First-principles data

HLE17 gives CsCl-type TiRu (remark: doubtful: the average over energy may be far from the value at the Fermi level itself, and can even change the other way) a mean density of states in a window of roughly ±0.4 eV centred on E_F of 0.514 states/eV per atom.

DFT-PBEsol gives the (001) face of CoNi₂ in I4₁/amd, no. 141 (10.3 Å film) a magnetic moment of 1.06 μB/atom.

HSE06+D3 gives a 2D form of CuBiSeTe in R3̄m, no. 166 (2 layers) a calculated energy gap of 0.99 eV.

BEEF-vdW gives V₂Ti₂O₇ in C2/m, no. 12 a maximum spin magnetic moment on a single atom of 1.816 Bohr magnetons.

rMS-RPBEl gives V_Zr⁰ (site 1 of 2) in ZrPdAs in P6₃/mmc, no. 194 (36-atom cell) a calculated gap between the highest occupied and lowest unoccupied levels of 0.000 eV.

r2SCAN+SOC gives SmN in Fm-3m a maximum spin magnetic moment on a single atom of 4.966 Bohr magnetons and a largest absolute orbital contribution to an atom's magnetic moment of 0.824 Bohr magnetons. In experiments on it, the ordered moment is 0.035 μB (for Sm).

DFT-PBEsol predicts that the (010) face of NiIn₂ in Fddd, no. 70 (4.7 Å film) (remark: doubtful: the k-mesh, or the interpolation on it, may be too coarse) has a work function of 4.24 eV.

r2SCAN+SOC predicts that Bi_S (next to 6 Pb) in Pb₃Sn₂S₂Se₃ in R3m, no. 160 (1 in 8) (remark: doubtful) has a ΔE_sub of 1.92 eV.